We ran PBEsol+D3 on HgCd7Se8 in Cm (remark: doubtful: it includes the strain energy of another functional's geometry) and found that its formation energy per atom is -0.49 eV per atom.

We ran LDA on Ga8Te2Se3S3 in P3m1 and found that its formation energy per atom is -0.54 eV per atom.

When NbMo3S8 in P-6m2 is calculated with PBE+D3(BJ), the formation energy per atom is -1.05 eV per atom.

When ZnZr2Ti in R-3m is calculated with PBE, the formation energy per atom is -0.03 eV per atom.

When SnGa3 in Cm is calculated with BLYP, the formation energy per atom is 0.05 eV per atom.

When P2WO6 in Cmce is calculated with PBE (remark: doubtful: it includes the strain energy of another functional's geometry), the formation energy per atom is -1.74 eV per atom.

When Ta2LaCaO6 in Fm-3m is calculated with revPBE, the formation energy per atom is -2.59 eV per atom.

When Nb2HfPb3O9 in Cmmm is calculated with PBEsol, the formation energy per atom is -2.21 eV per atom.

We ran LDA on Ga2InAs3 in P3m1 and found that its formation energy per atom is -0.25 eV per atom.

When MnNi2Sb in P63/mmc is calculated with SevenNet-0 (machine-learned potential), the formation energy per atom is -0.11 eV per atom.

We ran r2SCAN on cubic Laves phase Ir2Y and found that its formation energy per atom is -0.90 eV per atom. In experiments on it, the formation enthalpy is -178 kJ/mol (give or take 0.029, by direct-synthesis calorimetry).

When CdNi2O4 in Fd-3m is calculated with PBEsol, the formation energy per atom is -0.91 eV per atom.

When GeZr3O8 in P-4m2 is calculated with r2SCAN (remark: doubtful: it includes the strain energy of another functional's geometry), the formation energy per atom is -3.12 eV per atom.

When Cu2HN in R3m is calculated with PET-MAD-S 1.6 (machine-learned potential), the formation energy per atom is 0.55 eV per atom.

We ran LDA on Pb4C3Ge in P3m1 and found that its formation energy per atom is 1.25 eV per atom.

When CdHgTe2 in P3m1 is calculated with PBEsol, the formation energy per atom is -0.27 eV per atom.

When NaBiHf2O6 in P4/mmm is calculated with SevenNet-0+D3(BJ) (machine-learned potential), the formation energy per atom is -2.69 eV per atom.

When Al3Hf3C5 in P63/mmc is calculated with r2SCAN+SOC, the formation energy per atom is -0.76 eV per atom.

When Sn3S2Se4 in C2/m is calculated with MACE-MPA-0+D3(BJ) (machine-learned potential), the formation energy per atom is -0.46 eV per atom.

We ran PBEsol on SnGe in F-43m and found that its formation energy per atom is 0.03 eV per atom.

When MnGa in P213 is calculated with PBE, the formation energy per atom is -0.03 eV per atom.

We ran PBEsol on Ge2HfN4 in Cc (remark: doubtful) and found that its formation energy per atom is -0.58 eV per atom.

We ran PET-MAD-S 1.6+D3(BJ) (machine-learned potential) on GaInTe2 in Pm and found that its formation energy per atom is -0.44 eV per atom.

We ran MACE-MPA-0 (machine-learned potential) on Pt2Y2AsSb in R3m and found that its formation energy per atom is -1.14 eV per atom.